Calculated properties

Crystal  Space group  System  Functional  Remark  Result  observed
Al3W2Mo  P2/m  -  r2SCAN+SOC  -  calculated band gap 0.00 eV  -
Sr$_{3}$VPO$_{8}$  #160  at 2.5 GPa  PBE0  without LO-TO splitting  top optical phonon 1064 cm-1  -
TiWAl  #107  -  PBEsol  -  resistivity times mean free path, ρλ (mean over directions) 11.23 10⁻¹⁶ Ω m²; resistivity times mean free path, ρλ (in the basal plane) 8.959 10⁻¹⁶ Ω m²; resistivity times mean free path, ρλ (along c) 22.84 10⁻¹⁶ Ω m²; Poisson's ratio (Hill average) 0.383  -
YNiB2  Amm2  +2.25% uniaxial strain along [100]  r2SCAN+rVV10  -  calculated band gap 0.00 eV  -
2H-WS2  P63/mmc  +2.25% uniaxial strain along [11-20]  PET-OMat-S+D3(BJ) (machine-learned potential)  -  mean lattice thermal conductivity at 300 K 119.6 W/(m K); lattice thermal conductivity across the c axis at 300 K 178.1 W/(m K); lattice thermal conductivity along the c axis at 300 K 2.583 W/(m K); mean lattice thermal conductivity at 300 K with a single isotope of each element 162.2 W/(m K)  unstrained WS2 (P63/mmc): thermal conductivity = 53 W/(m K) (bilayer), thermal conductivity = 124 W/(m K) (in the basal plane, 295 K), thermal conductivity = 1.7 W/(m K) (along c, 295 K)
LaPt$_{2}$CuSi$_{2}$  #164  cell parameters taken from LaPt$_{2}$PdSi$_{2}$  WC  -  density of states within about 0.2 eV of the Fermi level 0.550 states/eV per atom  -
ordered Cd$_{0.2}$Hg$_{0.8}$Se$_{0.6}$Te$_{0.4}$  #44  (001)-plane biaxial strain: +0.8%  HSE06  -  volume 31.8 Å³/atom  -
2H-WSe2  P63/mmc  -0.5% uniaxial strain along [11-20]  MACE-MPA-0+D3(BJ) (machine-learned potential)  -  energy relative to the unstrained cell 0.301 meV/atom; uniaxial stress, positive in tension -0.948 GPa  -
Hf$_{2}$SnS$_{6}$  #164  -  r2SCAN+D3(BJ)  -  calculated smallest direct gap 2.081 eV  -
Ni$_{5}$AuSn$_{6}$  #148  at 4 GPa  LDA  -  volume 16.8 Å³/atom  -
Th$_{2}$NAsO  #156  (0001)-plane biaxial strain: +1%  r2SCAN  -  volume 20.2 Å³/atom  -
SnSeTe  #164  (0001)-plane biaxial strain: +1.5%  rVV10  -  strain normal to the (0001) plane -2.193 %  -
Ba3NF3  P21/m  -  PBEsol  -  transverse speed of sound in a polycrystal 2.003 km/s; elastic Debye temperature 237.3 K  -
Cs$_{2}$RuO$_{2}$Cl$_{4}$  #139  -  DD-RSH-CAM  -  calculated band gap 5.25 eV  -
Zr$_{2}$SiAsTe$_{2}$  #115  (001)-plane biaxial strain: +2.25%  LDA  doubtful: it relaxed to a cell whose proportions differ from the given one's by over 8%  volume 20.5 Å³/atom  -
CsKPdI$_{3}$Cl  #6  -  r2SCAN  -  highest zone-centre vibration of the computed cell 262.4 cm⁻¹; energy of mixing from CsKPdCl4 and CsKPdI4 in the Pmmm structure 2.642 meV/atom  -
ZrSe$_{2}$Cl$_{2}$  #2  -  r2SCAN+D3(BJ)  -  lowest optical phonon at the zone centre (negative if imaginary) 65.09 cm⁻¹  -
α-quartz silicon dioxide  -  -  vdW-DF2  -  volume 13.1 Å³/atom  volume = 12.56 Å³/atom (diffraction)
Pd$_{2}$AuAl$_{3}$  #123  -  vdW-DF-C09  -  density of states within about 0.2 eV of the Fermi level 0.256 states/eV per atom  -
LaTi3  P-6m2  -  PBEsol  -  bulk modulus 78 GPa  -
BaAg$_{2}$HfSe$_{2}$S$_{2}$  #5  -  PBEsol  -  hole mass (harmonic mean over directions) 0.333 m_e; highest zone-centre vibration of the computed cell 349.8 cm⁻¹; energy of mixing from BaAg2HfSe4 and BaAg2HfS4 in the I222 structure 4.227 meV/atom  -
RaCd$_{2}$Sb$_{2}$  #164  at 4 GPa  LDA  -  calculated band gap 0.00 eV  -
ordered MnHgSe$_{0.5}$Te$_{1.5}$  #156  -  HSE06  not the ground state; doubtful  calculated band gap 0.23 eV  -
K$_{3}$Ta$_{2}$NbO$_{9}$  #164  -  MACE-MPA-0 (machine-learned potential)  -  shear modulus (Hill average) 109.0 GPa; Young's modulus (Hill average) 269.3 GPa; elastic constant C11 307.7 GPa; elastic constant C12 91.17 GPa; elastic constant C13 109.6 GPa; elastic constant C33 289.8 GPa  -
ScTaAg$_{8}$  #83  -  PBEsol  -  volume 16.9 Å³/atom  -
WTiS$_{3}$Te  #156  -  PBEsol+SOC  -  net moment 0.00 μB/atom  -
ordered AgInTe$_{0.5}$Se$_{1.5}$  #5  -  HSE06  -  volume 29.7 Å³/atom  -
Nb$_{2}$ReZn  #123  -  HSEsol  -  volume 15.8 Å³/atom  -
half-Heusler NbIrGe  #216  -  PBE0+SOC  -  calculated smallest direct gap 2.544 eV; shear modulus (Hill average) 92.60 GPa; Young's modulus (Hill average) 243.0 GPa; elastic constant C11 310.3 GPa; elastic constant C12 168.0 GPa; elastic constant C44 110.5 GPa  -
V$_{6}$Nb  #148  cell parameters taken from Ta$_{6}$Nb  MACE-MPA-0 (machine-learned potential)  without LO-TO splitting  top optical phonon 114 cm-1  -
K2PbSb2  Ibam  -  PET-OMat-S (machine-learned potential)  -  energy of formation -0.24 eV/atom  -
MoPd$_{3}$  #139  -  r2SCAN  -  density of states within about 0.2 eV of the Fermi level 0.715 states/eV per atom; mean Fermi velocity 4.041 10⁵ m/s; shear modulus (Hill average) 94.39 GPa; Young's modulus (Hill average) 249.2 GPa; elastic constant C11 309.0 GPa; elastic constant C12 205.4 GPa  -